| formula | symmetry | case | measured | theory | remark | calculated band gap [eV] |
|---|---|---|---|---|---|---|
| PbHgSe2 | Cm, No. 8 | - | - | DFT (LDA) | - | 0.6 |
| ordered GaTe0.25Se0.75 | P3m1, No. 156 | -1% (0001) biaxial strain | - | PBE0@PBE | - | 2.0 |
| ScGaAl2N4 | Cm, No. 8 | - | - | DFT (LDA) | - | 3.3 |
| TiRuO3 | R3c | - | - | DFT-r2SCAN | - | 0.6 |
| TaZrC2 | P4/mmm, No. 123 | lattice fixed to that of TaNbC2 | - | DFT (LDA) | - | 0.0 |
| MoSTe | P3m1 | +0.5% biaxial strain in the (0001) plane | - | rev-vdW-DF2 | - | 0.0 |
| ordered Zr0.5Ti0.5O2 | I-4m2, No. 119 | +1.5% (001) biaxial strain | unstrained Zr0.5Ti0.5O2 (alloy, Pbcn): band gap = 3.65 eV (diffuse reflectance at room temperature) | AM05 | - | 2.1 |
| As2Te2Se | R3m, No. 160 | - | As2Te2Se (amorphous): optical gap = 1.2 eV (absorption gap extrapolated to 0 K) | PBE+D4 | doubtful | 0.2 |